DFT results

[GFN1-xTB (tight binding)] anti-CdI2-type dititanium monoxide: mean atomic volume = 12.6 A^3/atom
[AM05] CoNiP2 (P4/mmm): mean atomic volume = 10.9 A^3/atom
[MACE-MPA-0 (machine-learned potential)] InGaSc2N4 (Pm): mean atomic volume = 14.1 A^3/atom
[PBE+U] KCoAs3O9 (Cc): mean atomic volume = 15.8 A^3/atom
[GGA-PBEsol] Ti2WAl9 (P4/mmm), -1.6% uniaxial strain along [001]: mean atomic volume = 15.2 A^3/atom
[vdW-DF-cx] MoSn4S10 (P-3m1): mean atomic volume = 21.4 A^3/atom
[GGA-PBEsol] Ba2SrWO6 (R-3): mean atomic volume = 15.6 A^3/atom
[GGA-PBE] δ2-molybdenum mononitride, ε_biax = +0.75% in the (0001) plane: mean atomic volume = 10.2 A^3/atom [observed: unstrained MoN (P63mc): volume 10.01 Å³/atom (diffraction)]
[rVV10] Cu2CdSnO4 (P4mm): mean atomic volume = 14.6 A^3/atom
[LDA] TaNbSe8 (P422): mean atomic volume = 22.1 A^3/atom
[GGA-PBE] D019 MoIr3: mean atomic volume = 14.6 A^3/atom [observed: volume 14.29 Å³/atom (diffraction)]
[GGA-PBE] AuCuV2Se4 (P-6m2), 5 GPa: mean atomic volume = 18.1 A^3/atom
[SevenNet-l3i5 (machine-learned potential)] HfNbO4 (Pc): mean atomic volume = 11.2 A^3/atom
[PET-OMat-S (machine-learned potential)] AgWO3 (Pm-3m): mean atomic volume = 12.7 A^3/atom
[PBE+U] NaCdFeF6 (P321): mean atomic volume = 14.2 A^3/atom
[LDA] CuCoPtNi (Pmmm), +1.5% biaxial strain in the (100) plane: mean atomic volume = 11.7 A^3/atom